tetragonal SCOC (space group #139) by DFT (PBE) → computed bandgap energy 0.0 eV [lab value: optical gap = 2.0 eV (roughly, at the peak of the charge-transfer exciton, at an unstated temperature, from the optical absorption spectrum)]
β-gallium sesquiselenide (space group #9), with r2SCAN cell and atomic positions by QSGW → computed bandgap energy 2.9 eV [lab value: band gap = 1.98 eV (β, 300 K, indirect, optical absorption)]
cobalt triphosphide skutterudite by r2SCANh → computed bandgap energy 0.2 eV [lab value: band gap = 0.43 eV (skutterudite, 298 K)]
trigonal europium magnesium antimonide (EuMg2Sb2) (space group #164) by PBE0 → computed bandgap energy 1.8 eV
hexagonal Ba4 Cl2 Ge3 S9 (space group #173), cell and ions relaxed in r2SCAN+rVV10 by hybrid DFT (HSE06) → computed bandgap energy 3.8 eV [lab value: band gap = 2.91 eV (hexagonal)]
α-beryllium dihydride (space group #72) by PBE0 → computed bandgap energy 7.4 eV
carlinite (dithallium sulfide), cell and ions relaxed in r2SCAN+rVV10 by G0W0 from HSE06 → computed bandgap energy 1.6 eV [lab value: band gap = 1.12 eV (anti-CdI2-type superstructure, optical absorption)]
orthorhombic molybdenum(III) bromide (space group #59) by B3LYP (remark: it relaxed far from the starting structure) → computed bandgap energy 3.2 eV
perovskite lanthanum rhodium oxide, with r2SCAN cell and atomic positions by DD-r2SCANH with spin-orbit coupling → computed bandgap energy 1.7 eV [lab value: band gap = 1.35 eV]
hexagonal disodium peroxide (space group #189) by rev-vdW-DF2 → computed bandgap energy 1.8 eV
gillespite (BaFeSi4O10) by PBE+D3 (remark: D3 may have made this false) → computed bandgap energy 1.3 eV
tetragonal Cl1 Na3 O4 W1 (space group #129) by B3LYP → computed bandgap energy 6.5 eV
hexagonal manganese molybdenum oxide (Mn2Mo3O8) (space group #186), using the r2SCAN+U-optimized structure by HISS → computed bandgap energy 3.2 eV
2H-tungsten(IV) selenide, cell and ions relaxed in r2SCAN+rVV10 by evGW0 → computed bandgap energy 1.5 eV [lab value: band gap = 1.16 eV (single crystal, indirect, photocurrent spectroscopy)]
monoclinic chromium tetraphosphide (space group #15) by B3LYP → computed bandgap energy 1.4 eV
scheelite-type calcium molybdenum oxide, with r2SCAN cell and atomic positions by PBE0 → computed bandgap energy 5.7 eV [lab value: band gap = 3.87 eV (powder, optical band gap)]
orthorhombic sodium vanadium oxide (NaV2O5) (space group #59) by hybrid DFT (HSE06) → computed bandgap energy 1.6 eV [lab value: optical gap = 0.9 eV (single crystal, 300 K, ellipsometry)]
orthorhombic gadolinium scandium sulfide (GdScS3) (space group #62), with r2SCAN cell and atomic positions by r2SCANh → computed bandgap energy 2.8 eV [lab value: band gap = 2.1 eV (optical band gap)]
Ag2In2GeSe6 (space group Cc), on the r2SCAN+rVV10 structure by CAM-B3LYP → computed bandgap energy 3.9 eV [lab value: band gap = 1.62 eV (100 K, optical absorption edge)]
antifluorite dimagnesium germanide by HSEsol → computed bandgap energy 0.5 eV [lab value: band gap = 0.54 eV (polycrystal)]
rhombohedral Ag1 As1 Se2 (space group #166), with r2SCAN cell and atomic positions by B3LYP → computed bandgap energy 0.7 eV [lab value: Ag1 As1 Se2 (rocksalt (B1), Fm-3m): band gap = 0.9 eV]
cubic mercury difluoride (space group #225) by vdW-DF3-opt2 → computed bandgap energy 0.8 eV
defect chalcopyrite zinc gallium sulfide by r2SCAN0 → computed bandgap energy 4.6 eV
OsAl2 (space group I4/mmm) by SCAN → computed bandgap energy 0.3 eV